Computed values

crystal & space group & case & functional & remark & result & experiment \\
\hline
Co5Ag3 & P3m1 & spins ferromagnetic & DFT (PBEsol) & - & mean atomic volume 13 Å^3/atom & - \\
SrAgAuSiTe3Se & P1 & - & SCAN & doubtful: it includes the strain energy of another functional's geometry & formation energy from the elements -0.6 eV atom⁻¹ & - \\
Zr2TiV6Mn3 & Immm & -0.5% uniaxial strain along [001] & HSE06 hybrid DFT & - & mean atomic volume 14 Å^3/atom & - \\
La6InGa2 & P-62m & - & r2SCAN meta-GGA & - & ρ 6.367 g/cm^3; mean distance to the closest neighbouring atom 3.193 angstrom; length of lattice vector a 8.368 angstrom; length of lattice vector c 4.678 angstrom; avg. NN distance at the Ga site (9 neighbors) 3.296 angstrom & - \\
Pd2AuAgSn4 & P-3m1 & +1.5% uniaxial strain along [0001] & SCAN & - & calculated band gap E_g 0.0 eV & - \\
AgZn2GaS4 & Ama2 & - & MACE-MPA-0 (machine-learned potential) & - & modulus of rigidity (Hill average) 21.20 GPa; VRH-averaged elastic modulus E 57.08 GPa; max. Γ phonon freq. (computed cell) 348.4 cm^-1; total-energy difference E − E(ordered I-42m) 41.02 meV atom⁻¹; Poisson's ratio (Hill) 0.346; longitudinal wave velocity of the polycrystalline aggregate 4.603 km s⁻¹ & - \\
Ti2CoAl5 & P4/mmm & at 4.5 GPa & TASK & doubtful: the run may have ended in a false, metastable or unconverged electronic or spin state & density of states N(E) averaged over approximately E_F ± 0.2 eV 0.427 states/eV per atom; near-E_F spin polarization -34.38 %; max. atomic spin moment m_s 1.321 μ_B & - \\
AlTaO4 & P21/c & - & MACE-MPA-0 (machine-learned potential) & - & formation energy from the elements -3.1 eV atom⁻¹ & - \\
HfRu5Si4 & P4/mmm & - & HSE06 hybrid DFT & - & formation energy from the elements -0.8 eV atom⁻¹ & - \\
ordered CaZn2S2.5Te0.5 & P3 & - & PET-OMAD-S (machine-learned potential) & - & lowest Γ-point phonon frequency excluding acoustic modes (imaginary reported as negative) 58.13 cm^-1 & - \\
Ca2MoO5 & C2 & - & r2SCAN meta-GGA & - & mean atomic volume 15 Å^3/atom & - \\
ordered Rb0.5Li1.5S & C2/m & - & SevenNet-0+D3(BJ) (machine-learned potential) & - & incompressibility 28 GPa & - \\
ZrO2 & Pca21 & - & r2SCAN meta-GGA & - & directional harmonic mean hole mass ⟨1/m_h*⟩⁻¹ 1.930 m₀ & - \\
quaternary Heusler MnRhCoSn & - & - & r2SCAN meta-GGA & - & elastic modulus C12 135.6 GPa; elastic modulus C44 106.2 GPa; max. atomic spin moment m_s 3.752 μ_B; Poisson's ratio (Hill) 0.303; longitudinal wave velocity of the polycrystalline aggregate 5.250 km s⁻¹; polycrystalline shear wave velocity 2.789 km s⁻¹ & - \\
Ti3CrC4 & R-3m & - & SevenNet-0 (machine-learned potential) & - & elastic modulus C44 171.4 GPa; Poisson's ratio (Hill) 0.293; longitudinal wave velocity of the polycrystalline aggregate 9.470 km s⁻¹; polycrystalline shear wave velocity 5.128 km s⁻¹; Debye temperature (elastic) 799.2 K & - \\
Bi2InS4I & C2/m & - & r2SCAN meta-GGA & - & minimum first-shell distance around I 3.432 angstrom; distance from iodine to the furthest atom in its first coordination sphere 4.205 angstrom & - \\
ordered Hg0.4Cd0.6Se0.8Te0.2 & Imm2 & -1% biaxial strain in the (100) plane & HSE12 & - & calculated lowest direct band-gap energy E_dir 0.832 eV & - \\
Cr2NiAu & P4/mmm & +1.2% uniaxial strain along [110] & PBEsol+DMFT & - & largest lasting magnetic moment of any d shell in the paramagnetic regime 3.460 μ_B; instantaneous d-shell moment (maximum over sites) 3.723 μ_B & - \\
MoMn2Ga & Fm-3m & - & AM05 & - & magnetic moment per atom 0.2 μB per atom & - \\
UFeAl & P-62m & - & TM & doubtful & magnetic moment per atom 0.3 μB per atom & - \\
Heusler TiCo2Al & - & - & PBEsol+SOC & - & density of states N(E) averaged over approximately E_F ± 0.2 eV 0.493 states/eV per atom; max. atomic spin moment m_s 0.572 μ_B; magnitude of the largest atomic orbital magnetic moment 0.014 μ_B & ordered moment 0.35 μB (for Co) \\
ordered ZrPtSi0.25Ge0.75 & Pm & - & HISS & - & mean atomic volume 17 Å^3/atom & - \\
H4MnAs3NS6 & R3 & +1.5% biaxial strain in the (0001) plane & r²SCAN+rVV10 & - & calculated band gap E_g 1.9 eV & unstrained H4MnAs3NS6 (R3): band gap 2.08 eV (optical absorption edge) \\
PbSrSc4O8 & P-31m & - & r2SCAN meta-GGA & - & electron effective mass 1.72 m₀ & - \\